formula	space group	system	experiment	functional	remark	ionisation energy [eV]
cubic LiI(110) surface	Fm-3m	8.4-Å-thick slab	LiI (Fm-3m): ionisation energy 7.3 eV (photoemission threshold)	sX-LDA	-	6.63
tetragonal RbNaO(100) surface	P4/nmm	8.1-Å-thick slab	-	BLYP+D3(BJ)	-	1.40
YGaN2	P3m1	(11-20) surface, 5.3 Å film	-	TM	doubtful: the cell isn't fully relaxed	3.82
monoclinic Ba2Ta2O7(110) surface	C2/m	6.2-Å-thick slab	-	HSE06 hybrid DFT	-	7.00
monoclinic Y2O3(001) surface	C2/m	5.6-Å-thick slab	-	r²SCAN+rVV10	-	3.11
SnPtS2Se2	-	neutral tin vacancy defect (VSn) in a sheet, 36-atom simulation cell	-	HISS+SOC	doubtful	6.01
BaCuBi	P-6m2	(11-20) surface, 9.3 Å film	-	HSE06 hybrid DFT	-	3.42
orthorhombic BaCaZnAs2(110) surface	Cmc21	16.7-Å-thick slab	-	r2SCAN meta-GGA	-	2.92
trigonal SnGeSiO6(11-20) surface	P312	4.8-Å-thick slab	-	r2SCAN meta-GGA	-	8.05
monoclinic ordered MoSe0.5Te1.5	P2/m	free-standing 2D crystal, 2 layers thick	-	HSE06 hybrid DFT	-	5.41
Hg2Zn3Se3Te2	R3m	(11-20) surface, 6.3 Å film	-	AM05	-	5.23
monoclinic Ge2Si5C(010) surface	Cm	7.3-Å-thick slab	-	r²SCAN+D3(BJ)+SOC	-	4.91
monoclinic ordered In0.5Ga0.5S	Cm	free-standing 2D crystal, 3 layers thick	-	DFT-LDA	doubtful	5.59
cassiterite (SnO2)	-	(101)-oriented surface, 8.0-Å-thick slab	SnO2 (rutile, P42/mnm): ionisation energy 8.5 eV	TASK	-	7.32
orthorhombic KCuO2(100) surface	Cmcm	6.7-Å-thick slab	-	GAM	-	3.72
orthorhombic ordered Si0.5Ge0.25Sn0.25(100) surface	Ama2	H-capped slab of thickness 6.0 Å	-	GGA-PBEsol	-	4.76
BaScAuS3	Cmcm	(110) surface, 7.6 Å film	-	GGA-PBEsol	-	5.06
CuHgSI	Pna21	(010) surface, 8.3 Å film	-	GAM	-	5.27
trigonal CsScCdCl6(11-20) surface	P312	10.0-Å-thick slab	-	HSE06 hybrid DFT	-	8.28
orthorhombic CsGaBr4(100) surface	Pnma	12.2-Å-thick slab	-	HSE12	-	7.78
Zn2Ge3O8	-	(100)-oriented film, thickness ≈ 10 Å, indices referred to the ordered cell, Mg substituted for the outermost Zn	-	HSE06 hybrid DFT	-	6.51
RhTeBr	-	O substituting for Br in a sheet, 1 in 12	-	HSE06 hybrid DFT	doubtful	6.14
monoclinic PbCO2Cl(110) surface	C2/m	12.4-Å-thick slab	-	BLYP	-	6.43
UO2F2	R-3m	sheet, 2 layers	-	r²SCAN+D3(BJ)	-	9.16
SrSnS2	P21/m	(010) surface, 8.3 Å film	-	HSE06 hybrid DFT	-	4.79
monoclinic ordered In0.2Al0.8P0.2As0.8(010) surface	Cm	8.1-Å-thick slab	-	GGA-PBEsol	-	5.37
tetragonal Sr4BiTe2Br(100) surface	I4/mmm	6.6-Å-thick slab	-	GGA-PBEsol	-	3.85
Zr2N2O	I4/mmm	(100) surface, 8.0 Å film	-	DFT-LDA	-	5.06
Na2LiCoH6	-	(110)-oriented film, film thickness ~7 Å	-	r2SCAN meta-GGA	-	4.67
orthorhombic HfSnGe2O8(010) surface	Cmmm	9.9-Å-thick slab	-	DFT-LDA	-	7.33
rhombohedral RbLaS2(11-20) surface	R-3m	6.4-Å-thick slab	-	GGA-PBEsol	-	4.02
Pb3Zn2S2Te3	Cm	(010) surface, 4.1 Å film	-	HISS+SOC	-	5.60